Simulation summary

SrLaCu4Si4 (Cmmm) by DFT-PBEsol => volume 17 Å³ per atom
In6N2AsPSb2 (Cm) by DFT (LDA) (remark: doubtful: it includes the strain energy of another functional's geometry) => energy of mixing from In3NAsSb and In3NPSb in the P3m1 structure 0.045 meV/atom
Si2Sb2Te5Se (P1, No. 1) by optB86b-vdW => energy of mixing from SiSbTe3 and SiSbSe3 in the R-3 structure 3.072 meV/atom
Ru3RhSn8 (P422), +1% biaxial strain in the (100) plane by mTASK => density of states within about 0.4 eV of the Fermi level 0.477 states/eV per atom
nickel monosilicide (Pmmn, No. 59) by MS-B86bl => volume 11 Å³ per atom [experiment: NiSi (Pnma): volume 12.15 Å³/atom (diffraction)]
caesium nitrate (Pmmn, No. 59), (100) in-plane biaxial strain of +1% by hybrid DFT (HSE06) => calculated smallest direct gap 5.213 eV
IrCuGaAl (Cmme, No. 67) by DFT (r2SCAN) => volume 13 Å³ per atom
In3N2As (Cm, No. 8) by DFT-PBEsol => density of states within about 0.4 eV of the Fermi level 0.093 states/eV per atom
MgAg2SnS4 (I-42m), on the lattice of MgAg2SnSe4 by TPSS => calculated band gap 0.6 eV
Pd5Pt3Si4 (I-42m, No. 121) by MACE-MPA-0 (machine-learned potential) => volume 16 Å³ per atom
gurimite (barium orthovanadate), uniaxial [1-100] strain of +1.5% by hybrid DFT (HSE06) => calculated band gap 5.4 eV [experiment: unstrained Ba3V2O8 (R-3m): band gap 3.8 eV (powder, diffuse reflectance)]
Al3BAs3Sb (P3m1, No. 156) by DFT (r2SCAN) => energy of formation -0.2 eV per atom
CoSi2Al6 (P-62m, No. 189) by DFT (LDA) => volume 15 Å³ per atom
Ga3AlN3Sb (R3m, No. 160) by r2SCAN+D3(BJ) (remark: doubtful) => density of states within about 0.2 eV of the Fermi level 0.164 states/eV per atom
dicobalt nitride (Pnnm, No. 58), (001) in-plane biaxial strain of +0.8% by hybrid DFT (HSE06) => density of states within about 0.2 eV of the Fermi level 0.420 states/eV per atom, energy relative to the unstrained cell 1.543 meV/atom, mean in-plane stress, positive in tension 3.555 GPa
SrAuSi (P-6m2, No. 187) by RPA@r2SCAN => energy of formation -0.6 eV per atom
AuZn2AlTe4 (I-42m, No. 121) by optPBE-vdW (remark: without LO-TO splitting) => top optical phonon 295 cm⁻¹
Al3B2As5 (R3m, No. 160) by DFT-PBEsol => lowest optical phonon at the zone centre (negative if imaginary) 49.21 cm⁻¹
ZnHfO3 (R3c, No. 161), in the unit cell of ZnTiO3 by DFT-PBEsol => static permittivity 17
InGa5Sb6 (P3m1, No. 156) by mBEEF => calculated band gap 0.0 eV
platinum digermanide (Fm-3m, No. 225), in the unit cell of PtSn2 by BEEF-vdW (remark: doubtful) => mean Fermi velocity 6.904 10⁵ m/s
NiAu2Ga (Pmmm, No. 47) by r2SCAN+rVV10 => calculated band gap 0.0 eV
indium(II) sulfide (R-3m, No. 166), (0001) in-plane biaxial strain of -2% by rev-vdW-DF2 (remark: without LO-TO splitting) => top optical phonon 296 cm⁻¹ [experiment: unstrained InS (Pnnm): highest zone-centre phonon 317.6 cm⁻¹ (single crystal, 300 K, Raman scattering)]
CsSiTe3 (P-1, No. 2) by DFT (r2SCAN) => energy of formation -0.6 eV per atom
HfZrN (P3m1, No. 156) by TM => density of states within about 0.2 eV of the Fermi level 0.903 states/eV per atom, mean Fermi velocity 2.709 10⁵ m/s, Drude plasma energy (mean over directions) 3.974 eV, Drude plasma energy (in the basal plane) 3.833 eV, Drude plasma energy (along c) 4.242 eV, resistivity times mean free path, ρλ (mean over directions) 10.41 10⁻¹⁶ Ω m²
W2HfSi2C5 (P3m1, No. 156) by SevenNet-l3i5 (machine-learned potential) => volume 13 Å³ per atom
Sc3RhNi2 (P4/mmm, No. 123) by rev-vdW-DF2 => volume 16 Å³ per atom
Sn3S4Se2 (P3m1) by DFT (LDA) => mean electron mass 0.37 electron masses
TaNbTi2C2 (P3m1), on the lattice of TaNbMo2C2 by hybrid DFT (HSE06) => density of states within about 0.2 eV of the Fermi level 0.752 states/eV per atom
calcia (P63/mmc, No. 194) by PET-OMat-S (machine-learned potential) (remark: without LO-TO splitting) => top optical phonon 509 cm⁻¹ [experiment: CaO (Fm-3m): highest zone-centre phonon 295 cm⁻¹ (infrared dielectric response)]
MoPt2-type VPt2 (Immm), -2.25% biaxial strain in the (010) plane, other dimensions held by DFT (r2SCAN) (remark: without LO-TO splitting) => top optical phonon 255 cm⁻¹
rhombohedral boron nitride, uniaxial [11-20] strain of -2% by rev-vdW-DF2 => volume 9 Å³ per atom [experiment: unstrained BN (F-43m): volume 5.91 Å³/atom (diffraction)]